DFT results

| crystal | space group | case | expt. | functional | remark | mean atomic volume [Å3/atom] |
|---|---|---|---|---|---|---|
| Ca₃Sc₄O₉ | R3, no. 146 | - | - | DFT (r2SCAN) | - | 12.9 |
| Ca₂Rh₂Hg | Immm, no. 71 | - | - | DFT (r2SCAN) | - | 21.5 |
| tetragonal tungstic oxide | P4/nmm, no. 129 | -1.2% biaxial strain in the (100) plane | unstrained WO3 (P4/nmm): volume = 13.83 Å³/atom (diffraction) | hybrid DFT (HSE06) | - | 13.7 |
| kesterite CZGS | I-4, no. 82 | - | - | DFT (LDA) | - | 17.8 |
| YAgS₂ | P2/m, no. 10 | - | - | DFT (LDA) | - | 21.6 |
| Ca₄MnFeN₄ | Cm, no. 8 | - | - | MACE-MPA-0 (machine-learned potential) | not the ground state | 15.4 |
| ordered In₀.₅Ga₀.₅P₀.₂₅Sb₀.₇₅ | P3m1, no. 156 | +1.6% uniaxial strain along [0001] | - | DFT (PBEsol) | - | 29.6 |
| ordered AlAs₀.₇₅Sb₀.₂₅ | P3m1, no. 156 | - | - | PBEsol+D3(BJ) | - | 23.7 |